Simulation summary

1. Co3Cu2 (Immm): DFT (PBE) volume 11 Å³ per atom
2. CuSnO2 (P4mm), sheet, 3 layers: DFT (LDA) (remark: doubtful) DOS within ~0.2 eV of E$_{F}$ 0.476 states/eV per atom
3. SnGeO$_{4}$ (Cmmm, no. 65), (010) surface, 9.8 Å film: DFT (PBE) ionization energy 7.3 eV
4. LiI (Fm$\bar{3}$m, no. 225), (001) surface, 14.8 Å film: DFT (LDA) ionization energy 6.2 eV; vs measured: LiI (Fm-3m): ionisation energy 7.3 eV (photoemission threshold)
5. 1T-TiSe2 (P-3m1): DFT (LDA) volume 20 Å³ per atom; vs measured: volume 21.80 Å³/atom (diffraction)
6. Al$_{4}$P$_{3}$As (Cm, no. 8), (010) surface, 3.9 Å film: DFT (PBE) theoretical energy gap 2.2 eV
7. Ti$_{2}$GeSi$_{3}$ (C2, no. 5), (100) surface, 6.3 Å film: vdW-DF-cx DOS within ~0.2 eV of E$_{F}$ 0.656 states/eV per atom
8. Na$_{4}$SiGeO$_{6}$ (Cm, no. 8), neutral Na monovacancy (V$_{Na}$) (site 2 of 4), 24-atom cell: vdW-DF-cx net spin magnetic moment per cell 1 μB, highest spin magnetic moment among all atomic sites 0.269 μB
9. Ni$_{5}$CoPt$_{8}$Fe$_{2}$ (I$\bar{4}$2m, no. 121): DFT (LDA) DOS within ~0.4 eV of E$_{F}$ 1.150 states/eV per atom, DOS spin polarization near E$_{F}$ -29.37 %, highest spin magnetic moment among all atomic sites 2.898 μB
10. Ge$_{3}$Si$_{3}$N$_{8}$ (Imm2, no. 44): DFT (PBEsol) cell parameter a 5.652 Å, lattice constant b 5.675 Å, c lattice constant 8.012 Å
11. SnSi$_{5}$C$_{6}$ (Cm, no. 8): MACE-MPA-0 (machine-learned potential) polycrystalline shear modulus in the Voigt-Reuss-Hill approximation 130.5 GPa, Hill-averaged Young's modulus 318.6 GPa, VRH Poisson's ratio 0.220, empirical Vickers hardness estimate 19.71 GPa
12. AlIn$_{2}$Sb$_{2}$As (P3m1, no. 156), (11$\bar{2}$0) surface, 11.1 Å film: r²SCAN+rVV10 electron affinity χ 4.1 eV
13. In3AlAs4 (R3m), neutral Al-on-As antisite (site 4 of 4), 32-atom cell, from the pure elements: DFT (PBEsol) formation energy E$_{f}$ 2.0 eV
14. LuLaO$_{3}$ (Imma, no. 74): SevenNet-0 (machine-learned potential) volume 15 Å³ per atom
15. Al$_{2}$Li$_{3}$ (R$\bar{3}$m, no. 166): DFT (LDA) DOS within ~0.2 eV of E$_{F}$ 0.197 states/eV per atom
16. AlGa$_{3}$N$_{2}$P$_{2}$ (P3m1, no. 156): DFT (PBEsol) cell parameter a 3.489 Å, c lattice constant 11.52 Å